Calculated properties

## Sc$_2$SnSe (space group #166)
hybrid DFT (HSE06) results
density of states within about 0.2 eV of the Fermi level: 0.629 states/eV per atom
mean Fermi velocity: 3.397 10⁵ m/s

## VPd7 (space group I4/mmm)
hybrid DFT (HSE06) results
bulk modulus: 187 GPa

## RaAs$_2$O$_6$ (space group #162)
DFT-PBEsol results
remark: without LO-TO splitting
top optical phonon: 716 cm-1

## NbGaF$_6$ (space group #148)
DFT-PBEsol results
energy of formation: -2.76 eV/atom

## Ca$_3$YPt$_4$Cd$_2$ (space group #5)
r²SCAN+SOC results
remark: doubtful: it includes the strain energy of another functional's geometry
energy of mixing from Ca2Pt2Cd and Y2Pt2Cd in the Immm structure: -1.883 meV/atom

## SrYScTe$_4$ (space group #10), (001)-plane biaxial strain: +2.4%, cell clamped out of plane
AM05 results
computed smallest direct gap: 0.673 eV

## TiCuB (space group #164)
DFT-PBEsol results
elastic constant C33: 254.2 GPa
elastic constant C44: 76.05 GPa
Drude plasma energy (mean over directions): 3.112 eV
Drude plasma energy (in the basal plane): 3.605 eV
Drude plasma energy (along c): 1.751 eV
resistivity times mean free path, ρλ (mean over directions): 17.94 10⁻¹⁶ Ω m²

## Sc$_2$Ga$_2$AlAs$_5$ (space group #119)
DFT-PBEsol results
computed smallest direct gap: 0.676 eV

## CsKRb$_2$Te$_2$ (space group #164)
DFT-PBEsol results
remark: without LO-TO splitting
top optical phonon: 109 cm-1

## CaMn$_2$P$_2$ (space group #164), uniaxially strained by +0.75% along [0001]
DFT (LDA) results
density of states within about 0.2 eV of the Fermi level: 0.735 states/eV per atom
spin polarisation near the Fermi level: 11.65 %
largest spin moment on one atom: 1.967 μB
observed: unstrained CaMn2P2 (P-3m1): ordered moment 4.2 μB (single crystal, for Mn, 6 K, single-crystal neutron diffraction)

## MgCd3Te3S (space group Cm)
PET-MAD-S 1.6 (machine-learned potential) results
volume: 32.0 Å³/atom

## LiSmS$_2$ (space group #166)
PBEsol+U+SOC results
largest spin moment on one atom: 4.915 μB
largest orbital moment on one atom, in size: 2.781 μB